Simulation summary

Bi2Sb2Se3Te3 [No. 10], atomically thin sheet, 2L
functional: r2SCAN
calculated band gap: 0.44 eV

FeNi6 (10-11) surface [No. 148], film 4.1 angstroms in thickness
functional: r2SCAN
calculated band gap: 0.00 eV

Pb2SeTe (100) surface [No. 31], film 11.1 angstroms in thickness
functional: HSEsol
remark: doubtful: the cells may differ in a second way, such as a distortion that only some of them made, so their differences needn't come from the stated change
calculated band gap: 0.95 eV
experimental value: bulk PbSe0.5Te0.5 (alloy, Fm-3m): band gap = 0.3 eV (300 K, optical gap)

PdAuIn2 (110) surface [No. 225], film 11.7 angstroms in thickness
functional: r2SCAN+rVV10
calculated band gap: 0.00 eV

Fe3As [P63/mmc], (10-10) surface, 4.3 Å film
functional: mBEEF
calculated band gap: 0.00 eV

Rb2LiIrH6 (11-20) surface [No. 164], film 8.9 angstroms in thickness
functional: LDA
calculated band gap: 2.22 eV

β-diniobium carbide (11-20) surface, film 8.1 angstroms in thickness
functional: PBEsol
calculated band gap: 0.00 eV
experimental value: bulk NbC0.5 (alloy, orthorhombic): band gap = 0 eV (a metal, no gap)

K2SCl6 [No. 225]
functional: MS0
calculated band gap: 2.30 eV